Computed values

[BLYP] honeycomb Li2IrO3: total magnetic moment per atom = 0.00 μB/atom
[AM05] LiCa3OsO6 (R-3c, no. 167): a = 9.207 Å, lattice constant c = 10.716 Å [experimental value: a = 9.274, c = 10.78 Å (290 K, diffraction)]
[B3LYP] cubic Na2WO4: E_form = -2.37 eV atom⁻¹ [experimental value: formation enthalpy = -1545 kJ/mol, or -2.287 eV/atom (reaction calorimetry)]
[r2SCAN0] Ce2O3 (P-3m1, no. 164): a = 3.866 Å, lattice constant c = 6.067 Å [experimental value: a = 3.889, c = 6.054 Å (La2O3 type)]
[DFT (r2SCAN)] SbTeI (C2/m, no. 12): atomic volume = 37.8 Å³ per atom [experimental value: volume = 34.63 Å³/atom (diffraction)]
[optB88-vdW] In4Se3 (Pnnm, no. 58): longitudinal sound velocity = 2.98 km/s, shear wave velocity = 1.66 km/s, Debye temp. = 177 K [experimental value: longitudinal speed of sound = 3.15 km/s (polycrystal, ultrasonic measurement), transverse speed of sound = 1.81 km/s (polycrystal, ultrasonic measurement), Debye temperature = 198 K (from elastic constants, ultrasonic pulse-echo)]
[r2SCAN+D3] Eu3Sb4S9 (Pnma): atomic volume = 23.9 Å³ per atom [experimental value: volume = 24.77 Å³/atom (diffraction)]
[HLE17] B6P (R-3m, no. 166), on the r2SCAN structure: calculated band-gap energy = 2.84 eV [experimental value: band gap = 3.4 eV (rhombohedral, 298 K, indirect)]
[vdW-DF-cx] Cs2HgSn3Se8 (P2_12_12_1, no. 19): atomic volume = 32.6 Å³ per atom [experimental value: volume = 33.20 Å³/atom (293 K, diffraction)]
[DFT (PBEsol)] K2CuIn3Se6 (C2/c): a = 11.444 Å, unit-cell parameter b = 11.445 Å, lattice constant c = 21.340 Å, unit-cell angle β = 97.93 degrees
[revPBE] K4Nb6O17 (Pna2_1, no. 33): E_form = -2.46 eV atom⁻¹
[SCAN] MnGeO3 (Pbca) (remark: in its own antiferromagnetic order): total magnetic moment per atom = 0.00 μB/atom
[PBEsol with ACBN0's U's] Sr2Si5N8 (Pmn2_1, no. 31), on the r2SCAN structure: calculated band-gap energy = 4.63 eV [experimental value: optical gap = 4.4 eV (approximate, reflection spectrum)]
[DFT (PBE)] C15 TaCo2 (Fd-3m): total magnetic moment per atom = 0.22 μB/atom
[vdW-DF-cx] Na2CdSnS4 (C2, no. 5) (remark: it relaxed far from the starting structure): atomic volume = 23.4 Å³ per atom
[HSEsol] OsGe2 (C2/m, no. 12): calculated minimum direct energy gap = 0.85 eV
[BLYP] cubic TiBr4 (remark: it relaxed far from the starting structure): E_form = -1.39 eV atom⁻¹ [experimental value: formation enthalpy = -616.7 kJ/mol, or -1.278 eV/atom (298 K)]
[DFT (PBEsol)] huebnerite MnWO4: a = 4.709 Å, unit-cell parameter b = 5.699 Å, lattice constant c = 4.967 Å, unit-cell angle β = 91.03 degrees [experimental value: a = 4.823, b = 5.753, c = 4.992 Å (monoclinic wolframite, 1.5 K, diffraction, on the paper's own axes)]
[rVV10] InAs: atomic volume = 30.0 Å³ per atom [experimental value: volume = 27.79 Å³/atom (diffraction)]
[r2SCAN+rVV10] rutile-type FeF2: rigidity modulus μ of the isotropic aggregate = 34.5 GPa, tensile modulus (isotropic) = 94.0 GPa, orientation-averaged Poisson's ratio = 0.364, elastic stiffness constant C11 = 128 GPa, elastic stiffness constant C12 = 105 GPa, elastic stiffness constant C13 = 98.8 GPa [experimental value: C11 = 126.5 GPa (1.5 K), C12 = 98.7 GPa (at 1.5 K), C13 = 93 GPa (at 1.5 K)]
[RPA] ZnSe, on the r2SCAN structure: E_form = -0.91 eV atom⁻¹ [experimental value: formation enthalpy = -163.2 kJ/mol (zincblende, 300 K)]
[optB86b-vdW] LaCoGe3 (I4mm, no. 107): spin moment at the Co site = 0.00 μ_B
[DFT (LDA)] orthoferrite YbFeO3: atomic volume = 9.6 Å³ per atom [experimental value: volume = 11.01 Å³/atom (diffraction)]
[DFT (r2SCAN)] α-ZnMoO4: E_form = -1.98 eV atom⁻¹ [experimental value: formation enthalpy = -1139.7 kJ/mol, or -1.9687 eV/atom]